Task: estimate the DFT (PBEsol) result for Mo5Ti3 (No. 12).
Answer: theoretical electronic band gap 0.0 eV

Q: What does DFT (r2SCAN) give for an ultrathin sheet of InBiSe3?
A: The electron affinity is 5.9 eV.

Q: What does DFT-LDA give for PbZrSrBaO6 (No. 47)?
A: The electron effective mass m* is 0.31 m_e.

Q: What does DFT (PBEsol) give for Zr2Si3C5 (No. 160)?
A: The hole conductivity effective mass (directional harmonic mean) is 1.575 m_e.

Task: estimate the hybrid DFT (HSE06) result for GaSc2YN4 (No. 139) (on the lattice of YSc2InN4).
Answer: theoretical electronic band gap 1.6 eV

Task: estimate the HSE06@PBE result for an ultrathin sheet of SnZrS4 (+2.4% uniaxial strain in its plane, at right angles to a shortest lattice vector, other dimensions held).
Answer: theoretical electronic band gap 1.2 eV

Q: What does DFT (PBEsol) give for Ga2CO (No. 156) (at 10 GPa)?
A: The electronic DOS in a window of about ±0.2 eV centered on the Fermi energy is 0.122 states/eV per atom.

Q: What does DFT (r2SCAN) give for L12 Ni3Pt (at 8 GPa)?
A: The frequency of the lowest Γ-point optical mode (negative values denote imaginary frequencies) is 163.6 cm-1.

Task: estimate the DFT-LDA result for MnFe2Si (Fm-3m) (remark: not the ground state).
Answer: cell volume per atom 10 A^3/atom
In experiments on MnFe2Si (Fm-3m), the volume is 10.92 Å³/atom (diffraction).

Task: estimate the DFT (PBEsol) result for TiHfGeSi3 (No. 5) (-1% uniaxial strain along [100]).
Answer: electronic DOS in a window of about ±0.2 eV centered on the Fermi energy 0.347 states/eV per atom, strain energy 1.237 meV/atom and uniaxial stress (tension positive) -2.780 GPa

Q: What does GW (G0W0@LDA) give for MoWTe4 (No. 187) (+1.5% biaxial strain in the (0001) plane)?
A: The theoretical electronic band gap is 1.0 eV.

Task: estimate the DFT (r2SCAN) result for GaIn2AlO6 (No. 146).
Answer: theoretical electronic band gap 2.8 eV

Q: What does DFT (PBEsol) give for lithium magnesium nitride (No. 62) (-4.5% biaxial strain in the (100) plane)?
A: The cell volume per atom is 10 A^3/atom.

Task: estimate the MACE-MPA-0 (machine-learned potential) result for Fe2Li2CS (No. 99).
Answer: C44 20.47 GPa, ν_VRH 0.240, longitudinal wave speed c_L in a polycrystal 5.439 km s⁻¹, polycrystalline transverse sound velocity 3.182 km s⁻¹ and θ_D^el 452.3 K

Task: estimate the CHGNet 0.3.0 (machine-learned potential) result for MgCu2O3 (Pmmn) (-1.5% biaxial strain in the (001) plane).
Answer: strain energy 2.469 meV/atom and mean in-plane normal stress in the tension-positive convention -2.531 GPa

Q: What does DFT (PBE) give for Ta2SrNaO6 (No. 65) (+2% biaxial strain in the (001) plane)?
A: The theoretical electronic band gap is 0.0 eV.

Task: estimate the optB86b-vdW result for GeSi7 (No. 38) (+1% biaxial strain in the (100) plane, other dimensions held).
Answer: hole conductivity effective mass (directional harmonic mean) 0.196 m_e

Task: estimate the DFT (PBEsol) result for Sn2GeSeTe2 (No. 156).
Answer: a 4.269 Å, lattice constant c 10.58 Å, theoretical density 6.410 g/cm3 and average nearest-neighbour interatomic distance 2.941 Å

Task: estimate the SevenNet-0 (machine-learned potential) result for Eu3GaO (Pm-3m).
Answer: cell volume per atom 24 A^3/atom

Task: estimate the LAK result for PbBaPBr (No. 25).
Answer: E_form -1.0 eV per atom

Q: What does DFT (r2SCAN) give for Co3Fe3Mn2 (No. 25)?
A: The net spin moment is 2.4 μ_B/atom.

Task: estimate the WC result for 10H-zinc monosulfide (No. 186) (started as P63mc).
Answer: E_form -0.8 eV per atom
In experiments on ZnS (sphalerite, F-43m), the formation enthalpy is -206 kJ/mol (298 K).

Q: What does WC give for SnInAg6 (No. 123) (remark: doubtful)?
A: The electronic DOS in a window of about ±0.2 eV centered on the Fermi energy is 0.346 states/eV per atom.

Task: estimate the PBEsol0 result for Pb2HfTiO6 (P4mm).
Answer: theoretical smallest direct gap 4.810 eV

Q: What does DFT (PBEsol) give for AgNa4F3Br2 (No. 71) (-1% uniaxial strain along [010])?
A: The a is 3.598 Å, the unit-cell parameter b is 5.414 Å, the lattice constant c is 18.61 Å, the theoretical density is 3.816 g/cm3, the average nearest-neighbour interatomic distance is 2.450 Å and the shortest Br–neighbor distance in the first coordination shell is 2.742 Å.

Q: What does DFT (PBEsol) give for PbSi5C6 (P3m1) (+0.8% biaxial strain in the (10-10) plane)?
A: The strain energy is 1.926 meV/atom and the mean in-plane normal stress in the tension-positive convention is 3.600 GPa.

Q: What does SevenNet-l3i5 (machine-learned potential) give for CoPtPdZn (Pmm2)?
A: The cell volume per atom is 14 A^3/atom.

Q: What does DFT (PBE) give for TiZnH6 (No. 74)?
A: The theoretical density is 2.680 g/cm3, the average nearest-neighbour interatomic distance is 1.403 Å, the a is 5.870 Å, the unit-cell parameter b is 6.861 Å, the lattice constant c is 7.341 Å and the mean distance between the titanium site and the 6 closest atoms is 1.920 Å.

Q: What does DFT (PBE) give for TaTiGaO6 (No. 102) (at 5 GPa)?
A: The a is 4.639 Å, the lattice constant c is 9.023 Å, the theoretical density is 6.748 g/cm3, the average nearest-neighbour interatomic distance is 1.970 Å, the shortest Ta–neighbor distance in the first coordination shell is 1.986 Å and the distance from Ta to its farthest first-shell neighbor is 1.997 Å.

Task: estimate the PET-OMat-S (machine-learned potential) result for titanium(III) nitride.
Answer: Voigt–Reuss–Hill shear modulus 153.3 GPa, isotropic Young's modulus in the Voigt–Reuss–Hill (VRH) scheme 388.6 GPa, C11 531.1 GPa, C12 151.8 GPa, C44 133.0 GPa and ν_VRH 0.267
Experimentally, it has a shear modulus of 173 GPa (Brillouin scattering), a Young's modulus of 343 GPa, a C11 of 625 GPa (cubic), a C12 of 165 GPa (cubic), a C44 of 163 GPa (cubic) and a Poisson's ratio of 0.25.

Task: estimate the SevenNet-0 (machine-learned potential) result for aluminium (No. 229).
Answer: total energy with respect to the P63/mmc structure 48.80 meV/atom

Task: estimate the DFT (PBEsol) result for MoNbV2O8 (No. 65).
Answer: net spin moment 0.3 μ_B/atom